Compound & Space group & measured & Functional & Remark & V/N [Å³/atom] \\
\hline
orthorhombic Rb₂TlP & Amm2, #38 & - & vdW-DF3-opt1 & - & 36.4 \\
hexagonal YHfCoAs₂ & P6₃mc, #186 & - & PBEsol & - & 18.2 \\
HgZnSe2 & I-42d & - & r2SCAN & - & 25.9 \\
ZrTi2WC4 & C2/m & - & HISS & - & 10.6 \\
ZnPb3Si2 & Pn-3m & - & PBEsol & - & 26.1 \\
rhombohedral Sr₃Pd₇Al₂ & R3̄m, #166 & - & PET-OMat-S (machine-learned potential) & - & 20.0 \\
cubic Cs₂MnI₆ & Fm3̄m, #225 & - & MS0 & - & 43.8 \\
V3Se2S2 & Cm & - & r2SCAN & - & 16.9 \\
tetragonal Ge & I4/mmm, #139 & Ge (Fd-3m): volume = 22.64 Å³/atom (298 K, diffraction) & PBEsol & - & 24.3 \\
monoclinic TiSb₃P & Pm, #6 & - & r2SCAN & - & 24.1 \\
orthorhombic LuInO₃ & Pnma, #62 & - & MACE-MPA-0+D3(BJ) (machine-learned potential) & - & 12.6 \\
monoclinic ZnCd₅S₂SeTe₃ & Cm, #8 & - & PET-OMat-S (machine-learned potential) & - & 30.5 \\
orthorhombic HfZrMoSi₂ & Cmmm, #65 & - & HISS & - & 16.6 \\
tetragonal VPd & P4/nmm, #129 & - & MEAM (force field) & doubtful: it relaxed to a cell whose proportions differ from the given one's by over 8% & 14.4 \\
rhombohedral LaMnO₃ & R3̄c, #167 & volume = 11.60 Å³/atom (diffraction) & r2SCAN & - & 12.0 \\
trigonal CoPt₂Ni₂Si₄ & P3m1, #156 & - & PBEsol & - & 13.7 \\